MgZnIn2F6 in Fm-3m | r2SCAN meta-GGA | calculated band gap: 3.0 eV
rhombohedral Cd3InAlS6 in R3m | rVV10 | V/N: 24 Å^3/atom
Ru2GeSn in P4/mmm | SCAN+rVV10 | formation enthalpy: -0.2 eV per atom
tetragonal scheelite BiVO4 in I41/a, ε_biax = +2% in the (001) plane | DFT (PBEsol) | V/N: 13 Å^3/atom; vs measured: unstrained BiVO4 (Pbcn): volume = 13.51 Å³/atom (diffraction)
Ba4SrO5 in I4/m, +1.12% shear strain between [110] and [001] | DFT-LDA | calculated band gap: 2.0 eV
tetragonal MoNi6Zn in P4/mmm, fixed MoPd6Zn cell | r2SCAN-L (remark: doubtful: the average over energy may be far from the value at the Fermi level itself, and can even change the other way) | N(E) within ~0.2 eV of EF: 0.758 states/eV per atom
BaSrZrPdO6 in F-43m | r2SCAN meta-GGA | V/N: 13 Å^3/atom
RbF2 in I4/mmm | DFT (PBEsol) (remark: without LO-TO splitting) | maximum zone-center phonon frequency (no LO-TO splitting): 423 cm^-1